Simulation summary

Task: estimate the DFT (r2SCAN) result for hexagonal Mg3ReH7 in P63/mmc, hexagonal.
Answer: electron effective mass in the ab plane 1.0 m₀ and effective mass of electrons along the crystallographic c axis 1.2 m₀

Task: estimate the DFT (r2SCAN) result for CaCu3P2 in C2/m.
Answer: ε2^inter(3 eV) 13 and ε2^inter(5 eV) 8.0

Task: estimate the DFT (r2SCAN) result for cubic Sr2ScSnO6 in Fm-3m, cubic.
Answer: calculated band gap Eg 0.00 eV

Task: estimate the DFT (r2SCAN) result for monoclinic KEu(SeO3)2 in C2/c, monoclinic.
Answer: calculated minimum direct energy gap 0.43 eV

Task: estimate the DFT (r2SCAN) result for orthorhombic FeCoNi3 in Cmcm, orthorhombic.
Answer: average net Bader charge per Fe atom 0.46 e, average net Bader charge per Co atom 0.09 e and average net Bader charge per Ni atom -0.18 e

Task: estimate the DFT (r2SCAN) result for orthorhombic Ba2Mg3Zn4 in Cmce, orthorhombic.
Answer: perceptual lightness L* 83, a* coordinate in CIELAB color space 3, b* coordinate in CIELAB colour space 4 and colour coordinate C* (CIELAB) 5

Task: estimate the DFT (r2SCAN) result for tetragonal Nb3S in I-42m, tetragonal.
Answer: ρλ along the worst axis 34.5 ×10⁻¹⁶ Ω m²

Q: What does DFT (r2SCAN) give for tetragonal Mg4Zn in I4/m, tetragonal?
A: The C11 is 64.5 GPa, the C12 is 21.5 GPa, the C13 is 44.2 GPa, the C33 is 42.4 GPa, the C44 is 31.6 GPa and the C66 is 19.3 GPa.

Q: What does r2SCAN+U give for tetragonal Ni2O(PO4) in I41/amd, tetragonal?
A: The slope of ln(magnetic moment) vs. ln(volume) is 0.44 and the bulk modulus under hydrostatic loading is 165 GPa.

Task: estimate the hybrid DFT (HSE06) result for orthorhombic Pr2(CN2)NBr in Cmmm, orthorhombic (remark: 4f levels left out).
Answer: calculated minimum direct energy gap 3.19 eV

Q: What does r2SCAN+rVV10 give for YIn3Te6 in P21/m?
A: The nearest-neighbour bond length d(In–Te) is 2.88 Å and the nearest-neighbour bond length d(Y–Te) is 3.11 Å.

Q: What does DFT (r2SCAN) give for PbO in P212121?
A: The average atomic basin volume of lead from Bader analysis is 24.4 Å³ and the average atomic basin volume of oxygen from Bader analysis is 15.2 Å³.

Task: estimate the hybrid DFT (HSE06) result for rhombohedral Ba2SeS in R3m, rhombohedral.
Answer: calculated minimum direct energy gap 3.23 eV and calculated Eg^SOC 2.94 eV

Q: What does DFT (r2SCAN) give for tetragonal Y2Ir4CuGe3 in P-4m2, tetragonal?
A: The G-modulus is 45.7 GPa, the E-modulus is 126 GPa, the Poisson's coefficient ν is 0.38, the ρ is 11.7 g/cm^3, the bulk modulus under hydrostatic loading is 175 GPa and the universal anisotropic index is 0.19.

Task: estimate the DFT (r2SCAN) result for tetragonal Zr6CoPd in I4/mmm, tetragonal.
Answer: formation energy -0.21 eV per atom

Q: What does DFT (r2SCAN) give for Y in R-3m?
A: The atomic volume is 33.5 Å^3/atom.
Measurements on Y (P63/mmc) find a volume of 33.18 Å³/atom (diffraction).

Task: estimate the DFT (r2SCAN) result for tetragonal Co2Pt in I41/amd, tetragonal.
Answer: average atomic basin volume of cobalt from Bader analysis 10.3 Å³ and average atomic basin volume of platinum from Bader analysis 17.0 Å³

Task: estimate the hybrid DFT (HSE06) result for trigonal K2Ti2Sn2O7 in P-3m1, trigonal.
Answer: calculated minimum direct energy gap 3.43 eV, calculated Eg^SOC 3.21 eV and calculated lowest direct energy gap with spin–orbit effects 3.36 eV

Q: What does DFT (r2SCAN) give for CaPd2In5 in Immm?
A: The perceptual lightness L* is 86, the a* coordinate in CIELAB color space is -1, the b* coordinate in CIELAB colour space is 5 and the colour coordinate C* (CIELAB) is 5.

Q: What does DFT (r2SCAN) give for HfCo4Zn in F-43m?
A: The free-carrier plasma frequency is 3.86 eV, the rms band velocity at the Fermi level is 2.54 ×10⁵ m/s, the resistivity–mean free path product (ρλ) is 9.56 ×10⁻¹⁶ Ω m² and the transport spin polarization Pt is 12 %.

Q: What does DFT (r2SCAN) give for trigonal TaMo2 in P-3m1, trigonal?
A: The N_5d(EF) of Ta in states/(eV·Ta atom) is 0.30 and the N_4d(EF) of Mo in states/(eV·Mo atom) is 0.42.

Task: estimate the DFT (r2SCAN) result for hexagonal UAu2 in P6/mmm, hexagonal.
Answer: formation energy -0.48 eV per atom

Task: estimate the DFT (r2SCAN) result for LaPdSbH in P3m1.
Answer: ε2^inter(0.5 eV) 13, ε2^inter(0.75 eV) 20, ε2^inter(1 eV) 21, ε2^inter(1.25 eV) 19, ε2^inter(1.5 eV) 12 and ε2^inter(2 eV) 7.0

Q: What does hybrid DFT (HSE06) give for monoclinic FrCoTaO2F4 in C2, monoclinic?
A: The largest absolute integrated magnetization in any Co atomic sphere is 2.63 μ_B.

Task: estimate the DFT (r2SCAN) result for Si(PO4)(OH) in C2/c.
Answer: average net Bader charge per H atom 0.65 e, average net Bader charge per Si atom 3.38 e, average net Bader charge per P atom 3.94 e and average net Bader charge per O atom -1.59 e

Task: estimate the DFT (r2SCAN) result for hexagonal ErMgAg in P-62m, hexagonal.
Answer: 5d-projected electron count per Er site in the occupied bands 2.3, barycentre of the filled part of the Er 5d band referenced to the Fermi energy -1.67 eV, 4d-projected electron count per Ag site in the occupied bands 9.8 and barycentre of the filled part of the Ag 4d band referenced to the Fermi energy -5.44 eV

Q: What does r2SCAN+rVV10 give for orthorhombic C20H30Br2Th in Fmm2, orthorhombic?
A: The average atomic basin volume of thorium from Bader analysis is 22.2 Å³, the average atomic basin volume of carbon from Bader analysis is 9.7 Å³, the average atomic basin volume of hydrogen from Bader analysis is 7.2 Å³ and the average atomic basin volume of bromine from Bader analysis is 40.6 Å³.

Q: What does DFT (r2SCAN) give for BaYAg2 in P4/mmm?
A: The ε2^inter(0.5 eV) is 64, the ε2^inter(0.75 eV) is 30, the ε2^inter(1 eV) is 16, the ε2^inter(1.25 eV) is 9.2, the ε2^inter(1.5 eV) is 4.9 and the ε2^inter(2 eV) is 6.0.

Task: estimate the r2SCAN+SOC result for 2H-NaTaS2.
Answer: Eg (r2SCAN+SOC) 0.76 eV

Q: What does DFT (r2SCAN) give for the 193Ir Mössbauer parameters of hexagonal ScIrIn in P-62m, hexagonal?
A: The average Mössbauer isomer shift (IS) referenced to iridium metal is 0.32 mm/s.

Q: What does DFT (r2SCAN) give for orthorhombic Rh3Pt4 in Immm, orthorhombic?
A: The ε2^inter(3 eV) is 13 and the ε2^inter(5 eV) is 4.3.

Task: estimate the r2SCAN+U result for rhombohedral Zn2MnWO6 in R3, rhombohedral.
Answer: energy above hull (E_hull) 68 meV/atom and ρ 6.98 g/cm^3